Formula & Symmetry & Functional & Result & measured \\
\hline
Fe$_{2}$S$_{7}$Sb$_{2}$Sr$_{8}$ & C2/m & r2SCAN+rVV10 & formation energy -1.9 eV per atom & - \\
RhSr$_{2}$ & Pnma & r2SCAN meta-GGA & magnetic moment 0.0 μB per atom & - \\
AcCl2F & P21/m & optB86b-vdW & density 5.43 g/cm³; energy above competing phases 11 meV/atom & - \\
CoCrLa$_{2}$O$_{6}$ & P$\bar{1}$ & r2SCAN+U & magnetic moment 0.7 μB per atom & - \\
LiWS2 & P21/m & r2SCAN meta-GGA & volume 15 Å³ per atom & - \\
Li$_{2}$Mg$_{3}$Si$_{2}$ & R3m & r2SCAN meta-GGA & magnetic moment 0.0 μB per atom & - \\
ZnSO4 & F-43m & HSE06 hybrid DFT & volume 20 Å³ per atom & ZnSO4 (Pnma): volume = 11.48 Å³/atom (diffraction) \\
Ba2Fe2O5 & Pbam & r2SCAN+U & magnetic moment 0.0 μB per atom & - \\